DFT results

## Ca2Ag(1 1 0) surface [No. 62], 3.5 Å thick layer
r2SCAN+SOC results
remark: doubtful: it includes the strain energy of another functional's geometry
surface formation energy: 0.60 J/m^2

## NaCrF6 [No. 148], substitutional vanadium on the Cr site, 1 out of 4
DFT-HSE06 results
total magnetic moment per cell: 3 Bohr magnetons
largest on-site spin moment: 0.910 Bohr magnetons

## y-Y2Si2O7, Cd_{Y} defect, 1 out of 8
DFT-r2SCAN results
a-axis length: 5.042 angstrom
lattice constant b: 8.046 angstrom
unit-cell edge length c: 7.363 angstrom
average distance from the dopant site to its 7 nearest neighbors: 2.410 angstrom
relative variation of the volume per atom: 0.020 %

## Sc6BiSe3(0 1 0) surface [No. 11], 7.7 Å thick layer
BEEF-vdW results
calculated bandgap energy: 0.00 eV

## SrCdAsI [No. 166], atomically thin sheet, thickness of 2 layers
HSE06+D3 results
calculated bandgap energy: 1.45 eV

## ordered GaSe0.625S0.375 [No. 156], Sn_{Ga} defect (site 2 of 8), 1 out of 24
Hartree-Fock results
remark: doubtful
total magnetic moment per cell: 1 Bohr magnetons

## Ti3In(1 1 1) surface [No. 221], 11.9 Å thick layer
HSE03 results
vacuum work function: 4.33 eV

## ScNi2 [No. 227], Nb_{Sc} defect, 1 out of 8
DFT-r2SCAN results
substitutional energy: 1.24 eV

## NbMo7 [P4/mmm], Ta substituting for Nb, 1 in 4
DFT-PBEsol results
substitutional energy: -0.13 eV

## U2TlSe6 [No. 71]
DFT-PBEsol results
average volume per atom: 25.5 Å3/atom
measured: volume 26.97 Å³/atom (100 K, diffraction)

## Ti6C5F [No. 12], O_{C} defect (site 2 of 3), 1 out of 20
DFT-PBEsol results
density of states within about 0.4 eV of the Fermi energy: 0.333 states/eV per atom

## Sr2ZrTiO6 [No. 87], Va_{Sr}^× defect, 30-atom supercell, referenced to the pure elements
DFT-PBEsol results
defect formation energy: 8.91 eV

## Ba3ZrTa2O9 [No. 123]
DFT-r2SCAN results
density of states within about 0.4 eV of the Fermi energy: 0.191 states/eV per atom

## ordered In0.6Al0.4P(0 1 0) surface [No. 8], 8.1 Å thick layer
r2SCAN+D4 results
electron affinity (EA): 3.94 eV

## Ti5Se4 [No. 87], Te_{Se} defect, 1 out of 12
MACE-MPA-0 (machine-learned potential) results
substitutional energy: 1.01 eV

## TaWMo2(1 0 0) surface [No. 71], 11.1 Å thick layer
DFT-PBEsol results
density of states within about 0.2 eV of the Fermi energy: 0.880 states/eV per atom

## AlSiO3 [P-31m]
DFT-PBEsol results
formation energy per atom: -2.66 eV/atom

## SrLaCu2As2 [No. 164]
DFT-r2SCAN results
average volume per atom: 21.9 Å3/atom

## MgGaAs(1 0 0) surface [No. 5], 7.4 Å thick layer
HSE12s results
ionization potential: 4.68 eV

## NbW4Mo(0 1 0) surface [No. 38], 4.7 Å thick layer
DFT-r2SCAN results
avg. NN distance rNN: 2.524 angstrom
separation of the film's two opposite outermost atomic planes: 3.204 angstrom
smallest interatomic separation: 2.480 angstrom

## LaBi2Sb2 [No. 63]
DFT (LDA) results
remark: doubtful: it includes the strain energy of another functional's geometry
formation energy per atom: -0.47 eV/atom

## RhPdAs, (10-10) surface slab, ~11 Å thick, indexed on the ordered crystal's axes
HISS results
calculated bandgap energy: 0.00 eV

## ordered Ge0.75Si0.25(0 1 0) surface [No. 25], H-terminated 13.0 Å slab
DFT-HSE06 results
electron affinity (EA): 3.56 eV

## Hf2TaMoSi2 [No. 26], Ta_{i}^× defect, 24-atom simulation cell
DFT-HSE06 results
density of states within about 0.4 eV of the Fermi energy: 0.264 states/eV per atom

## RhNiCu2(0 1 0) surface [No. 12], 6.4 Å thick layer
SevenNet-l3i5 (machine-learned potential) results
surface formation energy: 1.91 J/m^2

## ZrNi2Si2 [No. 139], Co_{Si} defect, 1 out of 10
r2SCAN+rVV10 results
density of states within about 0.4 eV of the Fermi energy: 0.634 states/eV per atom

## Hf2CoSn [P21/m], (100) surface, 10.9 Å film
HSEsol results
vacuum work function: 4.39 eV

## Ca4FeMn2C5 [No. 12]
DFT-PBEsol results
average volume per atom: 15.8 Å3/atom

## NbWV2S8 [P3m1], Ta substituting for Nb, 1 in 4
DFT-r2SCAN results
density of states within about 0.4 eV of the Fermi energy: 0.254 states/eV per atom
spin polarization near EF: -39.20 %
total magnetic moment per cell: 10.64 Bohr magnetons
largest on-site spin moment: 0.973 Bohr magnetons

## FeVO4 [No. 119], Zr_{V} defect, 1 out of 4
DFT-PBEsol results
remark: doubtful
total magnetic moment per cell: 0.011 Bohr magnetons
largest on-site spin moment: 3.283 Bohr magnetons

## La3Zn2Al(1 1 0) surface [No. 123], 13.0 Å thick layer
DFT-r2SCAN results
avg. NN distance rNN: 3.167 angstrom
separation of the film's two opposite outermost atomic planes: 10.57 angstrom
smallest interatomic separation: 3.111 angstrom

## SmCuO2 [No. 166]
DFT-HSE06 results
largest on-site spin moment: 5.019 Bohr magnetons